Formula  Space group  System  experiment  Functional  Remark  Result
LiVS3  Cm  -  -  PBEsol  doubtful: two programs disagree under PBEsol  Poisson's ratio (Hill average) 0.388; transverse speed of sound in a polycrystal 1.401 km/s; elastic Debye temperature 170.6 K
ordered Ga0.75Al0.25Sb0.25P0.75  Pm  fixed Ga3AlSbAs3 cell  -  HSE06  -  computed band gap 0.80 eV
AgPbBr3  Pm  -  -  MACE-MPA-0 (machine-learned potential)  -  lowest optical phonon at the zone centre (negative if imaginary) 10.33 cm⁻¹
gallium(III) arsenide  -  -  volume 22.59 Å³/atom (diffraction)  r2SCAN+D3(BJ)  -  volume 22.6 Å³/atom